Crystal & Space group & Case & Theory & Remark & Result & experiment \\
\hline
trigonal Si3CGe2 & P3m1, no. 156 & - & DFT (LDA) & - & near-Fermi-level density of states (DOS, window half-width ≈ 0.2 eV) 0.137 states/eV per atom & - \\
tetragonal Sc2InN3 & P4/mmm, no. 123 & - & DFT-PBEsol & doubtful: the gap is so narrow that the bands may be inverted & hole eff. mass (directional harmonic avg.) 0.506 m0 & - \\
monoclinic V4GeSn3 & P2/m, no. 10 & - & PET-OMat-S (machine-learned potential) & - & lowest ω_opt(Γ) (< 0 if imaginary) -71.32 cm⁻¹ & - \\
orthorhombic In3GaBi4 & Pmm2, no. 25 & ε_biax = +2.4% in the (100) plane, all other strains zero & DFT-PBEsol & - & near-Fermi-level density of states (DOS, window half-width ≈ 0.2 eV) 0.302 states/eV per atom; E_strain 8.266 meV/atom; average in-plane stress (σ_xx + σ_yy)/2 (tensile > 0) 1.872 GPa & - \\
monoclinic Nb3W3C2N4 & Cm, no. 8 & (001) in-plane biaxial strain of +1.5% & optB88-vdW & - & near-Fermi-level density of states (DOS, window half-width ≈ 0.4 eV) 0.182 states/eV per atom & - \\
Al2TeSe & R3m & - & PBE+D3(BJ) & - & D_calc 3.949 g/cm^3; average nearest-neighbor distance 2.549 Å; cell parameter a 3.902 Å; c 24.92 Å; average nearest-neighbor distance at the 4-coordinate Al site 2.565 Å & - \\
CdZn3O4 & I-42m & - & DFT-r2SCAN & - & m_e* 0.13 m0 & - \\
cubic B4N3P & P-43m, no. 215 & - & DFT-PBEsol & - & total (electronic + ionic) dielectric constant 8 & - \\
tetragonal YNi2Si2 & I4/mmm, no. 139 & ε_[001] = -2%, uniaxial & DFT-PBEsol & - & near-Fermi-level density of states (DOS, window half-width ≈ 0.2 eV) 0.574 states/eV per atom; E_strain 2.851 meV/atom; applied uniaxial stress (σ > 0 for tension) -3.481 GPa & - \\
orthorhombic WVO4 & Cmmm, no. 65 & - & DFT-r2SCAN & - & near-Fermi-level density of states (DOS, window half-width ≈ 0.2 eV) 0.284 states/eV per atom; spin polarization near E_F 74.56 %; largest atomic spin magnetic moment 1.761 Bohr magnetons & - \\
YTaO4 & P-4m2 & - & SevenNet-0 (machine-learned potential) & - & E_f -3.1 eV atom⁻¹ & YTaO4 (M' monoclinic, P2/c): formation enthalpy -2067 kJ/mol, or -3.571 eV/atom (powder, 298 K, oxide melt solution calorimetry with literature oxide enthalpies) \\
orthorhombic TaSiC2 & Pmm2, no. 25 & - & DFT-r2SCAN & - & near-Fermi-level density of states (DOS, window half-width ≈ 0.2 eV) 0.311 states/eV per atom & - \\
diamond-cubic germanium & Fd-3m, no. 227 & - & DFT-PBE & - & D_calc 5.050 g/cm^3; average nearest-neighbor distance 2.494 Å; cell parameter a 5.759 Å; average nearest-neighbor distance at the 4-coordinate Ge site 2.494 Å & density 5.32 g/cm³ (fcc, 293 K), a = 5.66 Å (diamond, 300 K) \\
cubic manganese disulfide & Fd-3m, no. 227 & - & DFT-r2SCAN & - & near-Fermi-level density of states (DOS, window half-width ≈ 0.4 eV) 0.169 states/eV per atom; spin polarization near E_F 26.95 %; largest atomic spin magnetic moment 3.108 Bohr magnetons & MnS2 (pyrite, Pa-3): ordered moment 5 μB (for Mn) \\
tetragonal NaSr2SiI & P4mm, no. 99 & ε_[001] = +2%, uniaxial & DFT-PBEsol & - & atomic volume 43 Å³/atom & - \\
BN & F-43m & - & DFT-r2SCAN & - & m_e* 0.38 m0 & - \\